DFT results

Calculations on tetragonal LiLuO$_2$ (space group I4$_1$/amd, No. 141) with GGA-PBE yield a volume of 12.2 Å^3/atom.

With r2SCAN+rVV10, we obtain for Hg3Ga2Br8 (space group P-1) a volume of 30.6 Å^3/atom.

With r2SCAN meta-GGA, we obtain for monoclinic Cd$_5$In$_3$O$_{10}$Rb$_2$ (space group Pm, No. 6) a volume of 14.2 Å^3/atom.

With r2SCAN+U, we obtain for Ba3Fe2O6 (space group P-1) a volume of 19.0 Å^3/atom.

With r2SCAN meta-GGA, we obtain for orthorhombic Al$_3$BaPd$_5$ (space group Cmcm, No. 63) a volume of 18.9 Å^3/atom.

Calculations on tetragonal AgFPbSe (space group P4/nmm, No. 129) with r2SCAN+rVV10 yield a volume of 19.9 Å^3/atom.

Calculations on triclinic F$_5$MnZn (space group P$\bar{1}$, No. 2) with r2SCAN meta-GGA yield a volume of 12.3 Å^3/atom.

With r2SCAN meta-GGA, we obtain for tetragonal Fe$_4$N$_5$Zr (space group I$\bar{4}$m2, No. 119) a volume of 11.8 Å^3/atom.

With r2SCAN+D4, we obtain for tetragonal Te$_2$TiZr$_2$ (space group I4/mmm, No. 139) a volume of 25.1 Å^3/atom.

Calculations on antifluorite Li$_2$S (space group Fm$\bar{3}$m, No. 225) with r2SCANh yield a volume of 15.3 Å^3/atom. Experiment gives Li2S (Fm-3m) a volume of 15.62 Å³/atom (diffraction).

Calculations on LiLaTi2O6 (space group R3) with r2SCAN meta-GGA yield a volume of 12.8 Å^3/atom.

With r2SCAN+rVV10, we obtain for Ta9B3As5Te2 (space group P3m1) a volume of 16.9 Å^3/atom.

Calculations on Be2SiS4 (space group I-42m) with r2SCAN meta-GGA yield a volume of 17.1 Å^3/atom.

Calculations on trigonal MoSSe (space group P$\bar{3}$m1, No. 164) with r2SCAN+D4 yield a volume of 19.6 Å^3/atom.

With r2SCAN+rVV10, we obtain for orthorhombic Ga$_2$Mn$_5$Sn (space group Imm2, No. 44) a volume of 14.9 Å^3/atom.

Calculations on monoclinic Ni$_4$O$_5$ (space group C2/m, No. 12) with r2SCAN+U yield a volume of 9.8 Å^3/atom.

With r2SCAN+U, we obtain for orthorhombic Mn$_2$O$_4$Ti (space group Imma, No. 74) a volume of 11.7 Å^3/atom. Experiment gives Mn2O4Ti (Fd-3m) a volume of 11.67 Å³/atom (diffraction).

With r2SCAN meta-GGA, we obtain for cubic Co$_7$Li (space group Im$\bar{3}$m, No. 229) a volume of 10.9 Å^3/atom.

With r2SCAN meta-GGA, we obtain for tetragonal Ca$_2$NNpSn (space group P4/mmm, No. 123) a volume of 23.3 Å^3/atom.

With GGA-PBE, we obtain for orthorhombic BaBe$_2$P$_2$ (space group Pnma, No. 62) a volume of 17.9 Å^3/atom.

With r2SCAN meta-GGA, we obtain for defect chalcopyrite CdAl2Se4 (space group I-4) a volume of 26.1 Å^3/atom. As measured, CdAl2Se4 (I-4) has a volume of 25.20 Å³/atom (diffraction).

Calculations on triclinic Lu$_2$O$_9$Zr$_3$ (space group P1, No. 1) with r2SCAN meta-GGA yield a volume of 12.2 Å^3/atom.

Calculations on CrAsO4 (space group Cmmm) with r2SCAN+U+rVV10 yield a volume of 9.4 Å^3/atom.

Calculations on cubic Cs$_2$MoO$_4$ (space group Fd$\bar{3}$m, No. 227) with HSE06 hybrid DFT yield a volume of 22.8 Å^3/atom. As measured, Cs2MoO4 (Pnma) has a volume of 23.15 Å³/atom (diffraction).